[r²SCAN] cubic Ga1 In3 N4 in Pm-3m, #221: vL (polycrystal) = 6.503 km/s, polycrystalline transverse sound velocity = 3.713 km/s, elastic-constant Debye temperature TD = 536.8 K
[MACE-MPA-0 (machine-learned potential)] B1 cerium monosulfide, lattice fixed to that of LaS: vL (polycrystal) = 4.151 km/s, polycrystalline transverse sound velocity = 2.527 km/s, elastic-constant Debye temperature TD = 282.8 K
[GGA-PBE] tetragonal Co1 Cu1 in P4/nmm, #129: vL (polycrystal) = 5.352 km/s, polycrystalline transverse sound velocity = 2.793 km/s, elastic-constant Debye temperature TD = 412.5 K
[MACE-MPA-0 (machine-learned potential)] fcc cobalt: vL (polycrystal) = 6.215 km/s, polycrystalline transverse sound velocity = 3.428 km/s, elastic-constant Debye temperature TD = 513.0 K [lab value: Debye temperature = 410 K (cubic); Co (P63/mmc): transverse speed of sound = 3000 m/s, or 3 km/s; Co (hcp, P63/mmc): longitudinal speed of sound = 5730 m/s (293 K)]
[PET-OMat-S (machine-learned potential)] TiH2 in Fm-3m, on the lattice of ZrH2: vL (polycrystal) = 4.923 km/s, polycrystalline transverse sound velocity = 2.517 km/s, elastic-constant Debye temperature TD = 399.8 K
[r²SCAN+rVV10] CuAu-I ordered InGaAs2 in P-4m2, #115: vL (polycrystal) = 4.561 km/s, polycrystalline transverse sound velocity = 2.558 km/s, elastic-constant Debye temperature TD = 289.0 K
[Stillinger-Weber (force field)] cubic Cd3 Te4 Zn1 in P-43m, #215: vL (polycrystal) = 3.534 km/s, polycrystalline transverse sound velocity = 1.875 km/s, elastic-constant Debye temperature TD = 195.5 K
[GFN1-xTB (tight binding)] 6H-germanium carbide, initialized in form 1 of P63mc: vL (polycrystal) = 7.340 km/s, polycrystalline transverse sound velocity = 4.386 km/s, elastic-constant Debye temperature TD = 623.9 K
[MACE-MPA-0 (machine-learned potential)] TiNbRu4 in F-43m: vL (polycrystal) = 5.473 km/s, polycrystalline transverse sound velocity = 2.179 km/s, elastic-constant Debye temperature TD = 294.9 K
[PET-OMat-S (machine-learned potential)] cubic SRO: vL (polycrystal) = 6.064 km/s, polycrystalline transverse sound velocity = 3.107 km/s, elastic-constant Debye temperature TD = 446.3 K [lab value: SrRuO3 (Pnma): longitudinal speed of sound = 6.312 km/s (polycrystal, 295 K, experimental column of Table IV), transverse speed of sound = 3.083 km/s (polycrystal, 295 K, experimental column of Table IV), Debye temperature = 413 K (polycrystal, calorimetric, T^3 term of the low-temperature specific heat)]
[PET-OMAD-S (machine-learned potential)] L12 AuAg3 in Pm-3m, #221: vL (polycrystal) = 3.705 km/s, polycrystalline transverse sound velocity = 1.790 km/s, elastic-constant Debye temperature TD = 234.6 K
[PET-OMat-S (machine-learned potential)] cubic Er1 O3 V1 in Pm-3m, #221: vL (polycrystal) = 5.801 km/s, polycrystalline transverse sound velocity = 2.737 km/s, elastic-constant Debye temperature TD = 404.7 K